Simulation summary

Compound	Space group	System	expt.	Functional	Remark	Result
Cs2LiVO4	Cmc2_1, No. 36	ε_biax = +2% in the (001) plane, all other strains zero	-	PBE+U	doubtful	hole mass (harmonic mean over directions) 7.180 m_e
MgAl	R-3m, No. 166	uniaxial [1-100] strain of -1%	-	PET-OMat-S (machine-learned potential)	-	lowest optical phonon at the zone centre (negative if imaginary) 142.5 cm⁻¹
Ir2NiRhAl8	C222, No. 21	-	-	MACE-MPA-0 (machine-learned potential)	-	bulk modulus 71 GPa
ordered Al0.25Ga0.75P	P-43m, No. 215	-	-	LDA	without LO-TO splitting	highest zone-center phonon frequency 437 cm-1
ScGe2TaO6	Fm-3m	at 16 GPa	-	PW91	-	computed band gap 1.8 eV
WNi3GeSi3	Pm, No. 6	-	-	revPBE	doubtful: it includes the strain energy of another functional's geometry	formation energy -0.2 eV/atom
RbVCl3	P63/mmc	+2.25% biaxial strain in the (0001) plane	unstrained RbVCl3 (P63/mmc): volume 25.77 Å³/atom (diffraction)	LDA	-	volume 23 Å³/atom
Mg2Zn3S4Se	R3m, No. 160	uniaxial [11-20] strain of +1.5%	-	PET-OMat-S (machine-learned potential)	-	volume 22 Å³/atom
GeScGaTe4	I-4m2, No. 119	constrained to the GeScSbTe4 lattice	-	PBE	-	mean distance to the nearest neighbour 2.969 Å; mean distance from the Ga site to its 6 nearest neighbours 3.013 Å
Sr2CaF6	Immm	-	-	PBEsol	-	lattice constant a 3.998 Å; lattice constant b 5.657 Å; lattice constant c 11.95 Å; density 4.046 g/cm³; mean distance to the nearest neighbour 2.399 Å; shortest distance from F to its first shell of neighbours 2.368 Å
PbBrI	F-43m, No. 216	at a pressure of 4 GPa	-	PBE+D3(BJ)	-	lowest optical phonon at the zone centre (negative if imaginary) 75.73 cm⁻¹
Y2MnCoPb2	P-4m2	-	-	MACE-MPA-0 (machine-learned potential)	without LO-TO splitting	highest zone-center phonon frequency 179 cm-1